Computed values

1T-GeS2 in P-3m1, carriers: electrons by full matrix elements in PBEsol, on HSE06's bands => electron mobility from full matrix elements 130 cm²/(V s)
orthorhombic silicon diarsenide by Boltzmann equation in r²SCAN+rVV10 => share of the lattice thermal conductivity that is tunnelling between modes at 300 K by the Boltzmann equation in r2SCAN 0.00 %, ratio of the best direction's lattice thermal conductivity to the worst's at 300 K by the Boltzmann equation in r2SCAN 24.25, lattice thermal conductivity in its worst direction at 300 K by the Boltzmann equation in r2SCAN 1.76 W/(m K), mean width of the phonons, as a share of their frequency, at 300 K by the Boltzmann equation in r2SCAN 0.40 %, mean lattice thermal conductivity at 300 K by the Boltzmann equation in r2SCAN 16.66 W/(m K)
ordered Sn0.5Ge0.5Se in P21/c, monoclinic, temperature: 300 by Boltzmann equation in r²SCAN+rVV10 => mean lattice thermal conductivity at 300 K by the Boltzmann equation in r2SCAN 1.57 W/(m K), lattice thermal conductivity in its worst direction at 300 K by the Boltzmann equation in r2SCAN 0.88 W/(m K), ratio of the best direction's lattice thermal conductivity to the worst's at 300 K by the Boltzmann equation in r2SCAN 2.75, mean width of the phonons, as a share of their frequency, at 300 K by the Boltzmann equation in r2SCAN 1.68 %, share of the lattice thermal conductivity that is tunnelling between modes at 300 K by the Boltzmann equation in r2SCAN 6.79 %
Be2B3C2N7 in P1 by rev-vdW-DF2 => magnetic moment 0.00 μB per atom
NbCuSi in Pnma, orthorhombic, (013)-oriented surface by r2SCAN meta-GGA => work function 4.44 eV
Fe2PdF6 in P42/mnm, tetragonal by r²SCAN+U => volume 12.8 Å³ per atom
B6TeO12 in Pnnm, orthorhombic by HSE06 hybrid DFT => volume 10.1 Å³ per atom
KBa3Hf2Nb2O12 in P-4m2, tetragonal, (102)-oriented surface by r²SCAN+rVV10 => surface energy 1.65 J/m²
PdHg in P63/mmc, (10-12) surface by r2SCAN meta-GGA => surface energy 0.84 J/m²
HfTi3B4C2 in R3m by r2SCAN meta-GGA => density 6.71 g/cm³, energy above competing phases 51 meV/atom, cohesive energy 7.07 eV/atom, states at Fermi level 0.10 per eV per atom
Ti3Ru3AsP2 in P3 by linear response in PBEsol => electron-phonon coupling λ 1.64
Sn2SbSe in R-3m, rhombohedral by r²SCAN, from the Fermi surface => mean plasma frequency 6.15 eV
ordered Ge0.5Si0.5As in R3m, rhombohedral by r²SCAN+rVV10 => density 4.44 g/cm³, energy above competing phases 32 meV/atom, cohesive energy 3.80 eV/atom
zircon-type scandium phosphate by r2SCAN meta-GGA => computed band gap 5.18 eV; vs measured: band gap 7.2 eV
La2W3O12 in C2/c, temperature: 300 by Boltzmann equation in the hybrid HSE06 => mean width of the phonons, as a share of their frequency, at 300 K by the Boltzmann equation in HSE06 2.62 %, share of the lattice thermal conductivity that is tunnelling between modes at 300 K by the Boltzmann equation in HSE06 18.76 %
DyLu3Hg4 in Im-3m, cubic by DFT (PBEsol) => shear modulus 27 GPa, Young's modulus 73 GPa
Ag2Cr3Hf4Si3O24 in P1, triclinic by r2SCAN meta-GGA => bulk modulus 75 GPa
Ba2ZnGa7 in P-4m2, tetragonal by r²SCAN with the coupling to phonons => Sommerfeld coefficient γ in r2SCAN, with any correction for spin-orbit coupling 7.78 mJ/(mol K²)
Ti4N5 in Cmcm, orthorhombic by r2SCAN meta-GGA => formation energy -1.70 eV per atom
LiBa3Nb2O5(BO3)2F in Amm2, orthorhombic by DFT (PBEsol) => computed least direct gap 2.39 eV
Na6MgBr8 in Fm-3m, temperature: 300, mass of: Na, mass: 80.0 by Boltzmann equation in PET-MAD, on a structure that the potential relaxed and DFT didn't, with Na's mass set to 80 => share of the lattice thermal conductivity that is tunnelling between modes at 300 K by the Boltzmann equation in a learned potential, with one element's mass changed 27.79 %, share of the heat-carrying phonons' scattering that is by four-phonon collisions at 300 K by the Boltzmann equation in a learned potential, with one element's mass changed 14.9 %, free path beyond which half of the heat is carried at 300 K by the Boltzmann equation in a learned potential, with one element's mass changed 6.2 nm, lattice thermal conductivity along a at 300 K by the Boltzmann equation in a learned potential, with one element's mass changed 0.75 W/(m K), lattice thermal conductivity along b at 300 K by the Boltzmann equation in a learned potential, with one element's mass changed 0.75 W/(m K), lattice thermal conductivity along c at 300 K by the Boltzmann equation in a learned potential, with one element's mass changed 0.75 W/(m K)
La2TeBr2 in R-3m, rhombohedral by r²SCAN+rVV10 => shear modulus 11 GPa, Young's modulus 29 GPa
KCdAs in Pbca, orthorhombic by r2SCAN meta-GGA => formation energy -0.48 eV per atom
rhombohedral copper scandium oxide by TASK => computed excess of the least direct gap over the band gap in TASK 0.00 eV
InSnSbO6 in P42nm, tetragonal by r2SCAN meta-GGA => density 6.84 g/cm³, energy above competing phases 3 meV/atom, cohesive energy 4.57 eV/atom
KNaGa2Bi2Sb6 in Pmn21, orthorhombic, temperature: 300 by Boltzmann equation in r²SCAN+rVV10 => mean lattice thermal conductivity at 300 K by the Boltzmann equation in r2SCAN 0.91 W/(m K), lattice thermal conductivity in its worst direction at 300 K by the Boltzmann equation in r2SCAN 0.41 W/(m K), ratio of the best direction's lattice thermal conductivity to the worst's at 300 K by the Boltzmann equation in r2SCAN 4.52, mean width of the phonons, as a share of their frequency, at 300 K by the Boltzmann equation in r2SCAN 3.00 %, share of the lattice thermal conductivity that is tunnelling between modes at 300 K by the Boltzmann equation in r2SCAN 9.11 %
NaNbO2 in P63/mmc, hexagonal, temperature: 300 by r2SCAN meta-GGA => lattice thermal conductivity along c at 300 K by the Boltzmann equation in r2SCAN 8.80 W/(m K)
ThCoSb in F-43m, cubic, temperature: 900, bands: hse06, carriers: holes, doping: 19 by strained cells' levels (r²SCAN, without spin-orbit coupling) => holes' deformation potential 1.5 eV
Cs2NaPd3IrTe6 in R-3m by r²SCAN+rVV10 => computed band gap 0.82 eV
TiV4WSi2 in P-4m2 by r2SCAN meta-GGA => density 7.52 g/cm³, cohesive energy 5.51 eV/atom, states at Fermi level 1.259 per eV per atom
Cs2Ni2Mo3O12 in P213, cubic, temperature: 300, mass of: Cs, mass: 23.0 by Boltzmann equation in r²SCAN+U, with Cs's mass set to 23 (remark: without scattering by spins) => mean lattice thermal conductivity at 300 K by the Boltzmann equation in r2SCAN+U, with one element's mass changed 1.03 W/(m K), lattice thermal conductivity in its best direction at 300 K by the Boltzmann equation in r2SCAN+U, with one element's mass changed 1.03 W/(m K), lattice thermal conductivity in its worst direction at 300 K by the Boltzmann equation in r2SCAN+U, with one element's mass changed 1.03 W/(m K), ratio of the best direction's lattice thermal conductivity to the worst's at 300 K by the Boltzmann equation in r2SCAN+U, with one element's mass changed 1.00, mean lattice thermal conductivity with one isotope of each element at 300 K by the Boltzmann equation in r2SCAN+U, with one element's mass changed 1.03 W/(m K), lattice thermal conductivity along a at 300 K by the Boltzmann equation in r2SCAN+U, with one element's mass changed 1.03 W/(m K)
Zr2BeSi2As2 in P-4m2, tetragonal, (102)-oriented surface by DFT (PBEsol) => surface energy 1.60 J/m²